DFT results

Within DFT (r2SCAN), the Fe-Co compound Fe2Co13 (C2/m) is found to have a largest local moment of 2.91 Bohr magnetons, a saturation magnetisation μ_0M_s of 2.07 T, an absolute spin polarisation at the Fermi level of 61 % and an energy change from FM to the most stable non-FM ordering of 110 meV per magnetic atom. TbCoO3 (terbium cobalt oxide) (Pnma) was studied in hybrid DFT (HSE06) (remark: 4f levels left out), where its calculated electronic band gap equals 3.14 eV. BiScTeO6 (P-31c) was studied in hybrid DFT (HSE06), where its calculated minimum direct energy gap equals 3.50 eV. Within DFT (r2SCAN), the Ti-Ni-Zn compound TiNiZn2 (Fm-3m) is found to have a shear modulus of elasticity of 48 GPa and a Young's modulus E of 129 GPa. Ca16Ge15SiO48 (P-1) was studied in r²SCANh, where its calculated electronic band gap equals 3.87 eV. Experiment gives LaZn (Pm-3m) a volume of 26.37 Å³/atom (diffraction). CsCl-type LaZn (Pm-3m) was studied in r²SCAN+rVV10, where its atomic volume equals 26.0 Å³/atom. Within DFT (r2SCAN), the (041) face of Fe-Co-Ga compound Fe2Co5Ga (Pbam) is found to have an electron work function of 4.88 eV. Within DFT (r2SCAN), IrB (iridium boride) (P-6m2) is found to have a net magnetic moment μ of 0.00 Bohr magnetons per atom. NaGe2N3 (Cmc2_1) was studied in DFT (r2SCAN), where its position of the hole polaron level relative to the valence band edge equals 1.18 eV and its STH binding energy equals 0.43 eV. Cu2InGaTe4 (I-4) was studied in DFT (r2SCAN), where its crystal density equals 5.92 g/cc, its formation energy with respect to competing phases equals 4 meV/atom and its E_coh equals 3.11 eV per atom. Sc5S2 (scandium sulfide) (C2/c) was studied in DFT (r2SCAN), where its surface energy γ of the lowest-energy face in its most stable termination equals 0.92 J/m² and its work function of the most stable termination of the lowest-energy surface equals 2.63 eV. Within DFT (r2SCAN), a Be8Cd7PbSn16P32(201) slab (P-4) is found to have an E_surf of 0.80 J/m².